| Formula | Space group | Case | Method | Remark | Result | observed |
|---|---|---|---|---|---|---|
| In<sub>2</sub>AlNAs<sub>2</sub> | Cm, no. 8 | - | PET-OMAD-S (machine-learned potential) | - | G<sub>Hill</sub> 34.67 GPa; Young's modulus E in the Hill approximation 90.34 GPa; Voigt-Reuss-Hill Poisson ratio ν<sub>VRH</sub> 0.303; Vickers hardness (empirical model) 5.235 GPa; longitudinal wave speed c<sub>L</sub> in a polycrystal 4.743 km s⁻¹; speed of sound (shear waves, polycrystal) 2.522 km s⁻¹ | - |
| Al<sub>4</sub>SeS<sub>3</sub> | Pm, no. 6 | - | PET-OMat-S (machine-learned potential) | - | formation energy -0.78 eV atom⁻¹ | - |
| CrSn<sub>2</sub> | P6<sub>4</sub>22, no. 181 | - | PW91 | not the ground state | Fermi-level density of states 0.848 states/eV per atom; highest spin moment of any atom 3.108 μ_B | - |
| Cd<sub>2</sub>STe | P3m1, no. 156 | - | PET-OMAD-S (machine-learned potential) | without LO-TO splitting | highest optical phonon frequency at Γ 257 1/cm | - |
| SnSiO4 | Cmmm | - | GGA-PBEsol | - | computed E<sub>gap</sub> 2.07 eV | - |
| PbTiO3 | Amm2 | - | GGA-PBEsol | - | density 8.152 g/cm³; avg. NN distance r<sub>NN</sub> 1.988 angstrom; lattice parameter along the a axis 3.892 angstrom; b-axis lattice constant 5.586 angstrom; lattice constant c 5.680 angstrom; min. NN distance for Pb 2.442 angstrom | PbTiO3 (P4mm): density 7.78 g/cm³ (ceramic) |
| layered α-LiAlO<sub>2</sub> | - | -0.5% equibiaxial strain in (0001) | PET-OMat-S (machine-learned potential) | - | wavenumber of the lowest-lying optical phonon at the Brillouin zone centre (negative if imaginary) 233.6 1/cm | - |
| NaCuTe | P4/nmm, no. 129 | - | r2SCANh | - | computed E<sub>gap</sub> 1.78 eV | - |
| wurtzite AlSb | - | - | RPBE+D3 | - | cell volume per atom 29.6 Å3/atom | AlSb (F-43m): volume 28.86 Å³/atom (diffraction) |
| Li2BiNbO6 | R-3 | on the lattice of Li2TaNbO6 | LAK | - | computed E<sub>gap</sub> 2.22 eV | - |
| GeSi<sub>2</sub>N<sub>4</sub> | P2<sub>1</sub>/m, no. 11 | under uniaxial strain of -1.6% in the [010] direction | GGA-PBEsol | - | largest N–ligand distance in the first coordination shell 1.849 angstrom; mean lateral strain ε<sub>lat</sub> 0.311 % | - |
| laitakarite (Bi<sub>4</sub>Se<sub>3</sub>) | R-3m, no. 166 | - | r²SCAN | - | computed E<sub>gap</sub> 0.00 eV | - |
| GaAlO<sub>3</sub> | Cm, no. 8 | +0.75% equibiaxial strain in (001) | SevenNet-l3i5 (machine-learned potential) | - | E<sub>strained</sub> − E<sub>unstrained</sub> 1.246 meV per atom; average in-plane stress (tensile positive) 2.571 GPa | - |
| Mg<sub>4</sub>As<sub>2</sub>O<sub>9</sub> | P-3c1, no. 165 | -1.2% equibiaxial strain in (0001) | GGA-PBE | - | conduction-band effective mass 0.39 m_0 | - |
| AsP | - | two-dimensional crystal, isotropic in-plane strain of -1.5% | rSCAN | - | CBM depth below vacuum 4.09 eV | - |
| Cs<sub>2</sub>SrPbCl<sub>6</sub> | P4/mmm, no. 123 | - | GGA-PBE | - | computed direct gap E<sub>g</sub>,dir 2.807 eV | - |